Simulation summary

## rhombohedral Ni2Se3 in R-3m
rev-vdW-DF2 results
V/N: 17 Å^3/atom

## C9H8BrNO in P-1
r2SCAN+D3(BJ) results
V/N: 10 Å^3/atom
experiment: volume = 10.67 Å³/atom (298 K, diffraction)

## monoclinic Ni3In2Te2 in C2/m, (100)-plane biaxial strain: +0.5%
DFT (PBEsol) results
V/N: 19 Å^3/atom

## rhombohedral NaLaCu2I6 in R-3
vdW-DF-C09 results
remark: doubtful: it relaxed to a cell whose proportions differ from the given one's by over 8%
V/N: 35 Å^3/atom

## delafossite silver gallium oxide in R-3m, uniaxial strain ε = +1.6% along [0001]
CHGNet 0.3.0 (machine-learned potential) results
V/N: 13 Å^3/atom
experiment: unstrained AgGaO2 (Pna21): volume = 13.59 Å³/atom (293 K, diffraction)

## InPbSb in P63mc
r2SCAN meta-GGA results
V/N: 32 Å^3/atom

## rhombohedral Ru3AlCo3 in R3m
PET-OMat-S (machine-learned potential) results
remark: not the ground state
V/N: 13 Å^3/atom

## orthorhombic InAl3SbAs3 in Pmm2
r2SCAN meta-GGA results
V/N: 26 Å^3/atom

## CdOsF6 in R-3
SevenNet-0 (machine-learned potential) results
V/N: 15 Å^3/atom

## Ga2Al6N4Sb3As in Cm, +3% uniaxial strain along [010]
PET-OMAD-S (machine-learned potential) results
V/N: 18 Å^3/atom

## cubic TaCo2 in Fd-3m
HSEsol results
remark: doubtful
V/N: 13 Å^3/atom
experiment: volume = 12.59 Å³/atom (diffraction)

## Sr2Ni2As2N in C2/m, +2% uniaxial strain along [001]
DFT (PBEsol) results
V/N: 18 Å^3/atom

## Pb4SSeTe2 in Imma, Imma order with 62% unlike pairs
r2SCAN meta-GGA results
V/N: 32 Å^3/atom

## tetragonal HfSi5N8 in I-4, (001)-plane biaxial strain: +1%
PET-OMat-S (machine-learned potential) results
V/N: 11 Å^3/atom

## monoclinic Co3Ag4Cu in P2/m, (001)-plane biaxial strain: +0.5%
PET-OMat-S (machine-learned potential) results
V/N: 15 Å^3/atom

## monoclinic C6H7NSe3 in P2_1/m
rVV10 results
V/N: 13 Å^3/atom